DFT results

| formula | symmetry | functional | remark | enthalpy of formation [eV per atom] | measured |
|---|---|---|---|---|---|
| TaPtSe4 | P2/m | PET-MAD-S 1.6 (machine-learned potential) | doubtful: it includes the strain energy of another functional's geometry | -0.58 | - |
| ordered Ag3P0.5As0.5 | P-6m2 | PET-OMAD-S (machine-learned potential) | - | 0.15 | - |
| RbS4I | F-43m | MACE-MPA-0 (machine-learned potential) | - | 0.29 | - |
| In5GaN5Sb | P3m1 | DFT (PBE) | - | 0.08 | - |
| ordered BaZr0.5Ti0.5O3 | P4/mmm | MS2 | doubtful: it includes the strain energy of another functional's geometry | -3.42 | - |
| Cu2AlGaO4 | P-3m1 | DFT (PBE) | - | -1.66 | - |
| Pb8S6SeTe | R-3m | SCAN | - | -0.59 | - |
| CsCl-type CsBr | Pm-3m | PBE+D4+SOC | doubtful: it includes the strain energy of another functional's geometry | -1.94 | formation enthalpy -405.8 kJ/mol (298.15 K, evaluated thermochemical data) |
| CoCu | Pm-3m | DFT (PBE) | doubtful: it includes the strain energy of another functional's geometry | 0.28 | - |
| Cu2KSe2 | I4/mmm | PET-OMat-S (machine-learned potential) | - | -0.54 | - |
| LaYTa2S8 | Cm | revPBE | doubtful: it includes the strain energy of another functional's geometry | -1.24 | - |
| Mg2HfNbO6 | P4/mmm | SevenNet-0 (machine-learned potential) | - | -2.36 | - |